First-principles data

1. tetragonal YCo2Ge2 (#139): DFT (PBEsol) volume 15.2 Å³ per atom
2. SnGe2N4 (Pm), -1.5% uniaxial strain along [100]: MACE-MPA-0 (machine-learned potential) volume 14.0 Å³ per atom
3. EuFe4Ge2 (P42/mnm): PBE+U volume 15.8 Å³ per atom
4. IrCuAl2 (Cmme), +1.2% biaxial strain in the (010) plane: PET-OMAD-S (machine-learned potential) volume 13.4 Å³ per atom
5. orthorhombic AlB7N8 (#44): PBE+D3(BJ) volume 9.7 Å³ per atom
6. trigonal VFeC (#156): DFT (PBEsol) volume 9.8 Å³ per atom
7. orthorhombic WMo3Se2Te6 (#44): rVV10 volume 25.4 Å³ per atom
8. tetragonal Ge2ZrNbO6 (#123): SevenNet-l3i5 (machine-learned potential) volume 13.9 Å³ per atom
9. B-Ta2O5 (C2/c): DFT (PBE) volume 12.4 Å³ per atom [measured: Ta2O5 (Pmmm): volume 12.73 Å³/atom (diffraction)]
10. tetragonal CaSn2ZnSe4 (#99): rev-vdW-DF2 volume 25.9 Å³ per atom
11. hexagonal Na3Gd3GaAs4 (#186): PBE+U volume 24.9 Å³ per atom
12. B2NP (R3m): rev-vdW-DF2 volume 8.9 Å³ per atom
13. hexagonal InGa2As3 (#186): DFT (PBEsol) volume 24.5 Å³ per atom
14. tetragonal La2ScAlO6 (#123): SevenNet-0 (machine-learned potential) volume 12.3 Å³ per atom
15. trigonal Hf2TiSe4Te2 (#156), (0001) biaxial strain, ε = +2.4%: rev-vdW-DF2 volume 27.1 Å³ per atom
16. hexagonal close-packed Tl: DFT (r2SCAN) (remark: doubtful: the k-mesh, or the interpolation on it, may be too coarse) volume 30.2 Å³ per atom [measured: volume 28.04 Å³/atom (5 K, diffraction)]